When trigonal MgGe2WO5 [P3m1, no. 156] (0.5 GPa) is calculated with r2SCAN+rVV10, the average volume per atom is 14 Å³ per atom.

When monoclinic ordered GaSe0.25S0.75 [Pm, no. 6] is calculated with r2SCAN, the average volume per atom is 24 Å³ per atom.

We ran PBEsol on monoclinic Pd2PtCoSi4 [Pm, no. 6] (+3% [010] uniaxial strain) and found that its average volume per atom is 14 Å³ per atom.

We ran PBE+U on CdNi2Nb2O9 [Cmc21] and found that its average volume per atom is 13 Å³ per atom.

When CoNi3Si8 [Pmmm] (-0.75% biaxial strain in the (001) plane) is calculated with PBEsol, the average volume per atom is 13 Å³ per atom.

We ran PBEsol+D3(BJ) on orthorhombic Ga7P3Sb4 [Imm2, no. 44] and found that its average volume per atom is 24 Å³ per atom.

When Ti4MoCN4 [Imm2] (+0.75% uniaxial strain along [010]) is calculated with PBE, the average volume per atom is 10 Å³ per atom.

When WZ InAs is calculated with r2SCAN+D3(BJ), the average volume per atom is 28 Å³ per atom. When InAs (F-43m) is measured, the volume is 27.79 Å³/atom (diffraction).

We ran r2SCAN on monoclinic VTaZrSi6 [P2, no. 3] (+0.75% [010] uniaxial strain) and found that its average volume per atom is 15 Å³ per atom.

We ran r2SCAN on monoclinic ordered Ge0.375Si0.625 [Cm, no. 8] and found that its average volume per atom is 22 Å³ per atom.

We ran PBEsol on tetragonal TlCu2Te2 [I4/mmm, no. 139] and found that its average volume per atom is 24 Å³ per atom.

When trigonal Sn2CuAu [P-3m1, no. 164] is calculated with PET-MAD-S 1.6 (machine-learned potential), the average volume per atom is 21 Å³ per atom.

We ran r2SCAN on hexagonal VRbCl3 [P63/mmc, no. 194] and found that its average volume per atom is 26 Å³ per atom. When VRbCl3 (P63/mmc) is measured, the volume is 25.77 Å³/atom (diffraction).

We ran SevenNet-l3i5 (machine-learned potential) on B2 AgMg and found that its average volume per atom is 19 Å³ per atom. In the lab, AgMg (Pm-3m) shows a volume of 18.16 Å³/atom (diffraction).

We ran SCAN on cubic NaI [Fm-3m, no. 225] and found that its average volume per atom is 33 Å³ per atom. In experiments on it, the volume is 33.90 Å³/atom (diffraction).

We ran PBEsol on trigonal ordered Ta1.5Nb1.5VN4 [P3m1, no. 156] and found that its average volume per atom is 10 Å³ per atom.

We ran r2SCAN on monoclinic Nb4Hf3C3N4 [Cm, no. 8] and found that its average volume per atom is 11 Å³ per atom.

When orthorhombic ordered Hf0.5Zr0.5GeSe4 [Pmm2, no. 25] (7.5 GPa) is calculated with PBEsol, the average volume per atom is 21 Å³ per atom.

We ran PBE+D3(BJ) on Cd4S3Se [P3m1] and found that its average volume per atom is 26 Å³ per atom.

We ran PBE on tetragonal TiCa2SiO6 [P4/mmm, no. 123] (ordered, space group P4/mmm, 33% unlike pairs) and found that its average volume per atom is 11 Å³ per atom. Measurements on TiCa2SiO6 (Fm-3m) find a volume of 10.17 Å³/atom (diffraction).

We ran PBE+D3(BJ) on FeNbS4 [P-6m2] (no spin) and found that its average volume per atom is 17 Å³ per atom.

When Pb2ZrSnO6 [P4mm] is calculated with PBE, the average volume per atom is 15 Å³ per atom.

We ran PBEsol on In2PSb [R3m] (at 4 GPa) and found that its average volume per atom is 29 Å³ per atom.

We ran PBE on trigonal Fe8TaHf3 [P3m1, no. 156] and found that its average volume per atom is 14 Å³ per atom.

When AuCu3-type Sn3Th [Pm-3m, no. 221] (-3% isotropic strain within the (001) plane) is calculated with rSCAN, the average volume per atom is 26 Å³ per atom. Measurements on unstrained Sn3Th (Pm-3m) find a volume of 26.31 Å³/atom (diffraction).

When rhombohedral ordered In1.5Al0.5O3 [R3, no. 146] is calculated with MACE-MPA-0+D3(BJ) (machine-learned potential), the average volume per atom is 12 Å³ per atom.

We ran PBE on tetragonal ordered Cs0.5Rb0.5SnI3 [P4/mmm, no. 123] and found that its average volume per atom is 50 Å³ per atom.

When cubic AlGaCo [F-43m, no. 216] is calculated with PBEsol, the average volume per atom is 15 Å³ per atom.

When trigonal MoSnSSe3 [P3m1, no. 156] is calculated with LDA, the average volume per atom is 21 Å³ per atom.

We ran r2SCAN on trigonal InSc2N3 [P-3m1, no. 164] and found that its average volume per atom is 12 Å³ per atom.

When GaSb-I (+1% [001] uniaxial strain) is calculated with PBEsol, the average volume per atom is 29 Å³ per atom.

We ran r2SCAN on tausonite (TiSrO3) (-1% isotropic strain within the (001) plane) and found that its average volume per atom is 12 Å³ per atom. Experimentally, unstrained TiSrO3 (Pm-3m) has a volume of 11.91 Å³/atom (diffraction).